First-principles data

hexagonal Co3GaSc2 (P63/mmc) / DFT (PBEsol) / elastic shear modulus 65 GPa / E 170 GPa
CoGa3O6 (P21/m) / r2SCAN+U / ρ 5.97 g cm⁻³ / formation energy with respect to competing phases 31 meV/atom
Ge24N31H (R3m) / r2SCAN meta-GGA / ρ 6.47 g cm⁻³ / formation energy with respect to competing phases 162 meV/atom / cohesive energy 4.36 eV/atom
tetragonal FeGa2Mn (P4/mmm) / r2SCAN meta-GGA / magnetic moment per atom 0.00 μB per atom
orthorhombic CaGa3NiY (Pmmn) / r2SCAN meta-GGA / ΔHf -0.64 eV/atom
triclinic H32I8N8O31Se (P1) / HSE06+D3 / magnetic moment per atom 0.00 μB per atom
scheelite-type O4ScV / r2SCAN+rVV10 / magnetic moment per atom 0.00 μB per atom
rhombohedral CoCs2O12Te3 (R-3m) / r2SCAN+U / ΔHf -1.33 eV/atom
orthorhombic Si2Ta3Ti (131) surface (Cmmm) / r2SCAN meta-GGA / work function 4.32 eV
tetragonal C41Si39 (P-4) / HSE06 hybrid DFT / computed electronic band gap 2.21 eV
triclinic S4SeSnTa2 (P-1) / r2SCAN+rVV10 / cell volume per atom 21.7 Å^3/atom
trigonal LiS6Ti3 (P-3m1) / r2SCAN+rVV10 / bulk modulus B0 50 GPa
monoclinic Cd4ClF9H8N2 (P21/m) / r2SCAN meta-GGA / cell volume per atom 10.9 Å^3/atom
Ni4MnRe4As2TeO28 (P312) / r2SCAN+U+rVV10 (remark: the magnetic order is undecided) / largest atom-resolved magnetic moment 2.52 Bohr magnetons / magnetic polarization J 0.02 T / lowest energy among non-FM spin configurations, referenced to FM -4 meV per magnetic atom
rhombohedral MgN2Ti (R-3m) / DFT (PBEsol) / magnetic moment per atom 0.00 μB per atom
orthorhombic Mg3N4W (Pmn21) / r2SCAN+rVV10 / cell volume per atom 12.8 Å^3/atom
rhombohedral Ge3HfMgO9 (R-3) / r2SCAN meta-GGA / magnetic moment per atom 0.00 μB per atom
rhombohedral B2BiInO6 (R-3) / HSE06 hybrid DFT / computed electronic band gap 4.86 eV
orthorhombic Co2FeSi3 (001) surface (P212121) / r2SCAN meta-GGA / work function 4.55 eV
chalcopyrite CuGaS2 (I-42d) / r2SCAN meta-GGA / magnetic moment per atom 0.00 μB per atom
orthorhombic Fe (Fmmm) / r2SCAN meta-GGA / largest atom-resolved magnetic moment 3.01 Bohr magnetons / magnetic polarization J 2.54 T / absolute value of the spin polarization at EF 64 % / lowest energy among non-FM spin configurations, referenced to FM 39 meV per magnetic atom; vs observed: Fe (cubic): saturation magnetisation 2.16 T (298 K); Fe (γ (fcc)): ordered moment 0.7 μB (for Fe, precipitates in fcc copper, 1.5-4.6 K, neutron diffraction)
trigonal MgNb2O6 (P-31m) / HSE06 hybrid DFT / computed electronic band gap 4.58 eV; vs observed: MgNb2O6 (Pbcn): optical gap 4.2 eV (single crystal, 15 K, optical absorption edge)
monoclinic Ca3CdO8 (P2) / HSE06 hybrid DFT / computed electronic band gap 4.38 eV
monoclinic Ga2N4SnZn (Pc) / DD-r2SCANH with spin-orbit coupling / computed electronic band gap 2.47 eV